Na2PdP2O7 (C2/c): calculated and measured properties

Volume. Calculations give 12.92 Å³/atom with DFT (r2SCAN) and 12.53 Å³/atom with r²SCAN+rVV10. In the lab it is 12.96 Å³/atom (diffraction).